cubic spinel cadmium indate, -1% axial strain in the [001] direction | HSE06 hybrid DFT | ρ: 6.965 g/cm3 | mean nearest-neighbour (NN) spacing: 2.178 Å | shortest Cd–neighbor distance in the first coordination shell: 2.199 Å | maximum distance from Cd to its first-shell neighbors: 2.199 Å | average strain perpendicular to the loading direction: 0.394 % [experiment: unstrained CdIn2O4 (spinel, Fd-3m): density = 6.92 g/cm³ (powder)]
chalcopyrite copper gallium telluride | r2SCAN meta-GGA | ρ: 5.901 g/cm3 | mean nearest-neighbour (NN) spacing: 2.590 Å | a: 6.032 Å | unit cell dimension c: 12.02 Å | ⟨d⟩ from the Te site to its 4 NNs: 2.609 Å [experiment: density = 5.99 g/cm³ (chalcopyrite), a = 6.013, c = 11.93 Å (chalcopyrite, 298 K)]
Pt2Cu3Ni3 (Fmmm) | r2SCAN meta-GGA | ρ: 12.89 g/cm3 | mean nearest-neighbour (NN) spacing: 2.582 Å | a: 7.297 Å | b: 7.306 Å | unit cell dimension c: 7.313 Å | avg. distance from Ni to its 12 NNs: 2.583 Å
In3AlN3As (Cm) | r2SCAN meta-GGA | ρ: 6.076 g/cm3 | mean nearest-neighbour (NN) spacing: 2.113 Å | a: 11.88 Å | b: 3.560 Å | unit cell dimension c: 6.397 Å | conventional-cell β: 99.26 degrees
Mn5Al (P4/mmm) | r2SCAN meta-GGA (remark: doubtful) | ρ: 6.362 g/cm3 | mean nearest-neighbour (NN) spacing: 2.555 Å | a: 2.988 Å | unit cell dimension c: 8.819 Å | mean first-shell distance ⟨R⟩ for the Mn site: 2.674 Å
Ir5Tl (Cmmm) | r2SCAN meta-GGA | ρ: 20.95 g/cm3 | mean nearest-neighbour (NN) spacing: 2.695 Å | a: 3.934 Å | b: 12.01 Å | unit cell dimension c: 3.911 Å | ⟨d⟩ from the Ir site to its 12 NNs: 2.784 Å
sodium aluminate (NaAlO2) (I-42d) | HSE06 hybrid DFT | ρ: 2.782 g/cm3 | mean nearest-neighbour (NN) spacing: 1.911 Å | a: 5.020 Å | unit cell dimension c: 7.764 Å | ⟨d⟩ from the Na site to its 4 NNs: 2.356 Å [experiment: NaAlO2 (β, Pna21): density = 2.693 g/cm³]
CuInS2 (R3m) | r2SCAN meta-GGA | ρ: 4.741 g/cm3 | mean nearest-neighbour (NN) spacing: 2.354 Å | a: 3.918 Å | unit cell dimension c: 19.16 Å | shortest Cu–X distance (X any atom): 2.300 Å [experiment: CuInS2 (chalcopyrite, I-42d): density = 4.71 g/cm³]
Cd4TeS3 (P-43m) | r2SCAN meta-GGA | ρ: 5.056 g/cm3 | mean nearest-neighbour (NN) spacing: 2.597 Å | a: 6.047 Å | avg. distance from Te to its 4 NNs: 2.770 Å | avg. distance from S to its 4 NNs: 2.572 Å
SrPtPdGa2 (I-4m2) | DFT (PBEsol) | ρ: 9.090 g/cm3 | mean nearest-neighbour (NN) spacing: 2.665 Å | a: 4.241 Å | unit cell dimension c: 10.74 Å | ⟨d⟩ from the Pt site to its 4 NNs: 2.510 Å
Zr3Nb3N4 (R32) | r2SCAN meta-GGA | ρ: 7.564 g/cm3 | mean nearest-neighbour (NN) spacing: 2.195 Å | a: 5.465 Å | unit cell dimension c: 15.49 Å | ⟨d⟩ from the Nb site to its 4 NNs: 2.193 Å
Nb2TaVC4 (R-3m) | r2SCAN meta-GGA | ρ: 9.071 g/cm3 | mean nearest-neighbour (NN) spacing: 2.186 Å | a: 3.120 Å | unit cell dimension c: 30.34 Å | ⟨d⟩ from the Nb site to its 6 NNs: 2.226 Å
Y3CuZrS7 (P63mc) | HSE06 hybrid DFT | ρ: 4.173 g/cm3 | mean nearest-neighbour (NN) spacing: 2.438 Å | a: 9.511 Å | unit cell dimension c: 6.562 Å | ⟨d⟩ from the Zr site to its 4 NNs: 2.419 Å
BeZn3Cd2S4Se2 (P1) | r2SCAN meta-GGA | ρ: 4.665 g/cm3 | mean nearest-neighbour (NN) spacing: 2.303 Å | a: 6.349 Å | b: 6.765 Å | unit cell dimension c: 6.820 Å | avg. distance from Be to its 4 NNs: 2.170 Å
KNaS2O5 (P21/m) | DFT (PBEsol) | ρ: 2.098 g/cm3 | mean nearest-neighbour (NN) spacing: 1.709 Å | a: 6.274 Å | b: 5.960 Å | conventional-cell β: 104.5 degrees | avg. distance from K to its 7 NNs: 2.834 Å
Fe8SbAs3 (I4mm) | r2SCAN meta-GGA | ρ: 7.484 g/cm3 | mean nearest-neighbour (NN) spacing: 2.483 Å | a: 5.496 Å | unit cell dimension c: 11.65 Å | avg. distance from As to its 9 NNs: 2.640 Å | avg. distance from Sb to its 9 NNs: 2.687 Å
Pb2TiZrO6 (P4mm) | r2SCAN meta-GGA | ρ: 7.878 g/cm3 | mean nearest-neighbour (NN) spacing: 2.062 Å | a: 3.999 Å | ⟨d⟩ from the Zr site to its 6 NNs: 2.129 Å
CsKNaAs (P-3m1) | HSE06 hybrid DFT | ρ: 2.972 g/cm3 | mean nearest-neighbour (NN) spacing: 3.347 Å | a: 5.358 Å | ⟨d⟩ from the As site to its 3 NNs: 3.095 Å
MgYZnGe2 (P3m1) | r2SCAN meta-GGA | ρ: 5.007 g/cm3 | mean nearest-neighbour (NN) spacing: 2.673 Å | a: 4.248 Å | unit cell dimension c: 6.873 Å | ⟨d⟩ from the Zn site to its 4 NNs: 2.625 Å
Cu3Sn (I4/mmm) | r2SCAN meta-GGA | ρ: 9.179 g/cm3 | mean nearest-neighbour (NN) spacing: 2.694 Å | a: 3.856 Å | unit cell dimension c: 7.526 Å | ⟨d⟩ from the Sn site to its 12 NNs: 2.705 Å [experiment: Cu3Sn (phase not stated): density = 8.9 g/cm³ (298 K)]
NbV2Al3 (C2/m) | r2SCAN meta-GGA | ρ: 5.101 g/cm3 | mean nearest-neighbour (NN) spacing: 2.667 Å | a: 9.022 Å | b: 3.869 Å | unit cell dimension c: 5.565 Å | conventional-cell β: 112.5 degrees
HfTi2S3 (P-62c) | r2SCAN meta-GGA | ρ: 6.526 g/cm3 | mean nearest-neighbour (NN) spacing: 2.515 Å | a: 5.753 Å | unit cell dimension c: 6.577 Å | avg. distance from Ti to its 6 NNs: 2.520 Å | avg. distance from Hf to its 6 NNs: 2.537 Å
Be3Hg2ZnTe6 (P3m1) | r2SCAN meta-GGA | ρ: 6.296 g/cm3 | mean nearest-neighbour (NN) spacing: 2.559 Å | a: 4.234 Å | unit cell dimension c: 21.39 Å | mean first-shell distance ⟨R⟩ for the Te site: 2.608 Å
HfPt8 (I4/mmm) | r2SCAN meta-GGA | ρ: 20.51 g/cm3 | mean nearest-neighbour (NN) spacing: 2.784 Å | a: 8.430 Å | unit cell dimension c: 3.962 Å | ⟨d⟩ from the Hf site to its 12 NNs: 2.790 Å [experiment: a = 8.4, c = 3.955 Å (polycrystal, X-ray diffraction at room temperature)]